Computed values

We ran r²SCAN on VNbCN (I41md) and found that its unit-cell parameter a is 4.306 Å, its cell length c is 8.657 Å, its crystallographic density D_x is 7.029 g/cm³ and its average nearest-neighbour interatomic distance is 2.074 Å.
When rhombohedral Al5P2AsSb2 (R3m) ((0001)-plane biaxial strain: -2%) is calculated with r²SCAN, the unit-cell parameter a is 4.013 Å, the cell length c is 50.87 Å, the crystallographic density D_x is 3.619 g/cm³, the average nearest-neighbour interatomic distance is 2.449 Å, the distance from aluminum to the closest atom in its first coordination shell is 2.370 Å and the maximum distance from Al to its first-shell neighbors is 2.653 Å.
We ran GGA-PBEsol on tetragonal Rh5Co (P4/mmm) and found that its unit-cell parameter a is 2.659 Å, its cell length c is 11.06 Å, its crystallographic density D_x is 12.18 g/cm³, its average nearest-neighbour interatomic distance is 2.606 Å, its distance from cobalt to the closest atom in its first coordination shell is 2.554 Å and its maximum distance from Co to its first-shell neighbors is 2.659 Å.
When orthorhombic ZnCdAt4 (P2221) is calculated with HSE06, the unit-cell parameter a is 6.789 Å, the unit-cell edge length b is 12.15 Å, the cell length c is 6.749 Å, the crystallographic density D_x is 6.071 g/cm³, the average nearest-neighbour interatomic distance is 2.789 Å and the distance from cadmium to the closest atom in its first coordination shell is 2.901 Å.
We ran GGA-PBEsol on monoclinic In3Pt2 (C2/m) (remark: doubtful) and found that its unit-cell parameter a is 7.873 Å.
When Mg2PtAg (Fm-3m) is calculated with r²SCAN, the unit-cell parameter a is 6.420 Å, the crystallographic density D_x is 8.824 g/cm³ and the average nearest-neighbour interatomic distance is 2.780 Å.
When LaRu2SiAs (I4mm) (at 4 GPa) is calculated with r²SCAN, the unit-cell parameter a is 4.194 Å, the cell length c is 10.04 Å, the crystallographic density D_x is 8.350 g/cm³, the average nearest-neighbour interatomic distance is 2.549 Å, the distance from lanthanum to the closest atom in its first coordination shell is 3.235 Å and the maximum distance from La to its first-shell neighbors is 4.194 Å.
When tetragonal KLiZnS2 (I-4m2) is calculated with r²SCAN, the unit-cell parameter a is 3.937 Å, the cell length c is 13.21 Å, the crystallographic density D_x is 2.847 g/cm³ and the average nearest-neighbour interatomic distance is 2.587 Å.
When tetragonal AgIn3P2Se2 (P-4m2) is calculated with r²SCAN, the unit-cell parameter a is 4.195 Å, the cell length c is 12.23 Å, the crystallographic density D_x is 5.187 g/cm³ and the average nearest-neighbour interatomic distance is 2.584 Å.
When lonsdaleite Ge ((11-20)-plane biaxial strain: +2.4%) is calculated with r²SCAN, the unit-cell parameter a is 4.060 Å, the cell length c is 6.760 Å, the crystallographic density D_x is 5.080 g/cm³, the average nearest-neighbour interatomic distance is 2.472 Å, the distance from germanium to the closest atom in its first coordination shell is 2.472 Å and the maximum distance from Ge to its first-shell neighbors is 2.519 Å. Experimentally, Ge (P63/mmc) has a = 3.986, c = 6.577 Å (nanostructure, synchrotron X-ray diffraction). Experimentally, unstrained Ge (fcc, Fd-3m) has a density of 5.32 g/cm³ (293 K).
We ran GGA-PBEsol on hexagonal LaCo3B2 (P6/mmm) and found that its unit-cell parameter a is 5.090 Å, its cell length c is 2.960 Å, its crystallographic density D_x is 8.434 g/cm³, its average nearest-neighbour interatomic distance is 2.228 Å and its average distance between La and its 20 nearest neighbours is 2.944 Å.
When rhombohedral Sc2CS (R3m) ((0001)-plane biaxial strain: +2%) is calculated with r²SCAN, the unit-cell parameter a is 3.499 Å, the cell length c is 18.09 Å, the crystallographic density D_x is 3.480 g/cm³, the average nearest-neighbour interatomic distance is 2.439 Å, the distance from scandium to the closest atom in its first coordination shell is 2.348 Å and the maximum distance from Sc to its first-shell neighbors is 2.381 Å.
When orthorhombic GaAl2N3 (Imm2) (ε_[001] = -0.75%, uniaxial) is calculated with r²SCAN, the unit-cell parameter a is 3.130 Å, the unit-cell edge length b is 9.389 Å, the cell length c is 4.376 Å, the crystallographic density D_x is 4.280 g/cm³, the average nearest-neighbour interatomic distance is 1.895 Å and the distance from gallium to the closest atom in its first coordination shell is 1.946 Å.
We ran r²SCAN on monoclinic ScInAl2N4 (C2/m) ((001)-plane biaxial strain: -1%) and found that its unit-cell parameter a is 10.11 Å, its unit-cell edge length b is 3.033 Å, its cell length c is 5.291 Å, its crystallographic density D_x is 5.594 g/cm³, its average nearest-neighbour interatomic distance is 2.104 Å and its distance from aluminum to the closest atom in its first coordination shell is 2.051 Å.
We ran r²SCAN on Pd2Ag2Al (I4/mmm) and found that its unit-cell parameter a is 2.910 Å, its cell length c is 18.32 Å, its crystallographic density D_x is 9.755 g/cm³, its average nearest-neighbour interatomic distance is 2.696 Å, its distance from palladium to the closest atom in its first coordination shell is 2.571 Å and its maximum distance from Pd to its first-shell neighbors is 3.084 Å.
When trigonal LaBiO2S (P3m1) is calculated with GGA-PBEsol, the unit-cell parameter a is 3.982 Å, the cell length c is 6.820 Å, the crystallographic density D_x is 7.306 g/cm³ and the average nearest-neighbour interatomic distance is 2.496 Å.